Calculated properties

[DFT-r2SCAN] VSi (Pnma): atomic volume = 13.0 Å3/atom
[DFT-PBEsol] Zr4Al3C6 (P63/mmc): atomic volume = 12.1 Å3/atom
[SevenNet-l3i5 (machine-learned potential)] anti-Ruddlesden–Popper Ba4As2O, +2.4% biaxial strain in the (100) plane: atomic volume = 35.1 Å3/atom
[DFT-PBEsol] PtPdNi2Ge4 (Pm), +1% biaxial strain in the (001) plane: atomic volume = 14.7 Å3/atom
[vdW-DF-C09] SnGeS2 (P1): atomic volume = 22.1 Å3/atom
[WC] BaSrHfTiO6 (F-43m), -1.5% biaxial strain in the (001) plane: atomic volume = 12.9 Å3/atom
[DFT (LDA)] LaNi2Sn2 (I4/mmm): atomic volume = 19.7 Å3/atom
[GFN1-xTB (tight binding)] In2Ga3N5 (R3m): atomic volume = 14.5 Å3/atom
[PBE+D3(BJ)] VSn3S8 (P2/m): atomic volume = 21.1 Å3/atom
[DFT-PBE] Co3Sn2S2 (R-3m), spins alternating (0001) planes: atomic volume = 15.8 Å3/atom; vs lab value: Co3Sn2S2 (R-3m): volume 15.54 Å³/atom (diffraction)
[SevenNet-0 (machine-learned potential)] Ni8GeSi7 (Cm): atomic volume = 12.4 Å3/atom
[rSCAN] KNbO3 (Pm-3m): atomic volume = 13.0 Å3/atom; vs lab value: KNbO3 (P4mm): volume 12.98 Å³/atom (diffraction)